Simulation summary

Within r2SCAN, Ag₃NO₃Se (space group R3c) (ε = +1.5% along [1-100], all other strain components zero) (remark: doubtful) is found to have a hole conductivity effective mass (directional harmonic mean) of 1.510 m_e.

Within r2SCAN, Pb₆STe₅ (space group C2/m) (remark: doubtful) is found to have a hole conductivity effective mass (directional harmonic mean) of 0.138 m_e.

Within MS2, La₂ScAlO₆ (space group P-6m2) is found to have a hole conductivity effective mass (directional harmonic mean) of 1.522 m_e.

Within PBEsol, Cs2PbTe2 (space group Ibam) (+2.4% biaxial strain in the (001) plane, other dimensions held) (remark: doubtful) is found to have a hole conductivity effective mass (directional harmonic mean) of 0.915 m_e.

Within PBEsol, strontium hexafluoroplumbate (space group R-3) (remark: doubtful: two programs disagree under PBEsol) is found to have a hole conductivity effective mass (directional harmonic mean) of 5.478 m_e and a polycrystalline Poisson's ratio ν (Hill average) of 0.321.

Within PBEsol, Rb₂Na₃Br₅ (space group C2/m) (uniaxially strained by +0.5% along [001]) is found to have a hole conductivity effective mass (directional harmonic mean) of 1.248 m_e, a strain energy of 0.027 meV per atom and an applied uniaxial stress (σ > 0 for tension) of 0.101 GPa.

Mg₄Zn₃O₇ (space group R-3m) (biaxial ε∥ = -3%, (0001) plane) was studied in LDA, where its hole conductivity effective mass (directional harmonic mean) equals 1.126 m_e.

Within SG4, xenon dibromide (space group I4/mmm) (remark: doubtful) is found to have a hole conductivity effective mass (directional harmonic mean) of 4.725 m_e.

δ-GaSe (space group P63mc) (+1.2% shear strain between [11-20] and [0001]) was studied in rev-vdW-DF2, where its hole conductivity effective mass (directional harmonic mean) equals 0.193 m_e, its strain energy equals 0.100 meV per atom and its shear stress equals 0.110 GPa. Measurements on GaSe (P63mc) find a hole mass of 2.16 m_e (film, 1 layer, in the basal plane, room-temperature ARPES).

wurtzite cadmium selenide (uniaxially strained by +2.4% along [1-100]) was studied in r2SCAN, where its hole conductivity effective mass (directional harmonic mean) equals 0.276 m_e, its strain energy equals 2.210 meV per atom and its applied uniaxial stress (σ > 0 for tension) equals 1.047 GPa. When unstrained CdSe (P63mc) is measured, the hole mass is 0.6 m_e (density-of-states).

Within SCAN, CsO3Cl (space group R3m) is found to have a hole conductivity effective mass (directional harmonic mean) of 3.081 m_e.

Within AM05, MgPb₄SSe₄ (space group I4/m) (6 GPa) is found to have a hole conductivity effective mass (directional harmonic mean) of 0.166 m_e.